Calculated properties

Rh2Pt4In5Sn3 in Pm / PET-OMat-S (machine-learned potential) / volume 21.5 Å³ per atom
Ba2SrCaP2O in Immm / PBEsol / volume 26.3 Å³ per atom
ZrFe2Sn in Fm-3m / PBEsol / volume 14.6 Å³ per atom
scheelite-type LiBiF4 / SevenNet-0 (machine-learned potential) / volume 13.6 Å³ per atom; vs measured: volume = 13.25 Å³/atom (diffraction)
Cs4MgAs2 in R-3m / r2SCANh / volume 49.0 Å³ per atom
B2 RhZn / PET-OMAD-S (machine-learned potential) / volume 13.1 Å³ per atom
AgZn4 in C2/m / MACE-MPA-0 (machine-learned potential) / volume 15.4 Å³ per atom
K2PtBr4 in P4/mmm / MACE-MPA-0+D3(BJ) (machine-learned potential) / volume 34.3 Å³ per atom
Zn3STe2 in Imm2 / SevenNet-0+D3(BJ) (machine-learned potential) / volume 25.1 Å³ per atom
RbAgH2Br4 in I222 / PET-OMat-S (machine-learned potential) / volume 30.2 Å³ per atom
Mg3Se2S in Cm / PBEsol / volume 24.9 Å³ per atom
SrVSbO6 in Cm / vdW-DF2 / volume 15.3 Å³ per atom
Zr3Ni4BiAsSb2 in I222 / SevenNet-0 (machine-learned potential) / volume 20.3 Å³ per atom
Rb3O4F in I4/mmm / PBEsol / volume 19.8 Å³ per atom
Y5PdCu4 in P4/mmm / PET-OMat-S (machine-learned potential) / volume 21.1 Å³ per atom
InGaAsSb in P3m1 / vdW-DF2 / volume 33.2 Å³ per atom
Bi2Se3 in P21/m / PBEsol / volume 30.4 Å³ per atom; vs measured: Bi2Se3 (R-3m): volume = 28.38 Å³/atom (diffraction)
arsenopyrite-type RhSb2 / PET-OMat-S (machine-learned potential) / volume 22.5 Å³ per atom; vs measured: volume = 21.58 Å³/atom (diffraction)
FeCo4Pt6Cu in Pmm2 / EAM (force field) / volume 12.9 Å³ per atom
NaTeAsO5 in P-1 / r2SCAN / volume 14.4 Å³ per atom
RbCo3O6 in C2/m / r2SCAN / volume 13.5 Å³ per atom
CaY5Ru4 in P4/mmm / PBEsol / volume 22.1 Å³ per atom
Fe4Co3Mn in Pmmm / MACE-MPA-0 (machine-learned potential) / volume 11.5 Å³ per atom
Li2AgScBi2 in Cm / PET-MAD-S 1.6 (machine-learned potential) / volume 21.8 Å³ per atom